We ran PBE+D3 on a neutral Cu_i center in trigonal In4TeSeS2 (No. 156) (under -1.5% of biaxial strain in the (0001) plane (on the ordered crystal's own axes), 32-atom cell, from the pure elements) (remark: doubtful: it includes the strain energy of another functional's geometry) and found that its energy of formation is 1.31 eV.

When Ta2V2CN3 (Fmm2) is calculated with PBE (remark: doubtful), the DOS within ~0.4 eV of E_F is 0.418 states/eV per atom.

When the (10-10) surface of wurtzite MgO (P63mc) (8.6 Å film) is calculated with HSE06, the electron affinity (EA) is 2.23 eV. In experiments on MgO (Fm-3m), the electron affinity is 1 eV.

When the (111) surface of awaruite (FeNi3) (4.1 Å film) is calculated with PBE, the mean distance to the closest neighbouring atom is 2.421 Å, the height difference between the highest and lowest nuclei in the film is 1.985 Å and the shortest interatomic distance is 2.421 Å.

When rhombohedral SnMgN2 (No. 160) is calculated with HSE06, the computed largest gap near E_F is 0.871 eV and the computed energy gap between occupied and unoccupied states is 0.871 eV. In experiments on SnMgN2 (alloy, Fm-3m), the band gap is 2.3 eV.

We ran PBEsol on a Mg_Ga center (site 2 of 4) in trigonal Ga2InN3 (No. 156) (8.33% Mg) (remark: doubtful: the moment doesn't fit the electron count, so bands are partly filled on this k-mesh) and found that its total magnetic moment per cell is 0.596 μB and its highest spin magnetic moment among all atomic sites is 0.036 μB.

We ran PBEsol on the (110) surface of Mo (Im-3m) (6.6 Å film) and found that its mean distance to the closest neighbouring atom is 2.643 Å, its height difference between the highest and lowest nuclei in the film is 4.263 Å and its shortest interatomic distance is 2.643 Å.

We ran PET-OMat-S (machine-learned potential) on a Si_Ga center in tetragonal GaInCu2Se4 (No. 82) (1 in 4) and found that its substitutional energy is 1.35 eV.

When a Ta_Zr center (site 2 of 2) in orthorhombic TiZr3N2 (No. 38) (1 in 12) is calculated with PBE, the DOS within ~0.4 eV of E_F is 0.518 states/eV per atom.

When orthorhombic TiNa4P2O9 (No. 67) is calculated with LDA, the computed largest gap near E_F is 2.820 eV and the computed energy gap between occupied and unoccupied states is 2.820 eV.

We ran PBE on a Hf_Ta center in monoclinic TaLuO4 (No. 13) (1 in 4) (remark: doubtful) and found that its total magnetic moment per cell is 0.985 μB.

When a freestanding sheet of Bi3SbSeSTe4 is calculated with PBE (remark: doubtful: it includes the strain energy of another functional's geometry), the mixing energy relative to isostructural Bi3SbSe2Te4 and Bi3SbS2Te4 sheets is 3.391 meV atom⁻¹.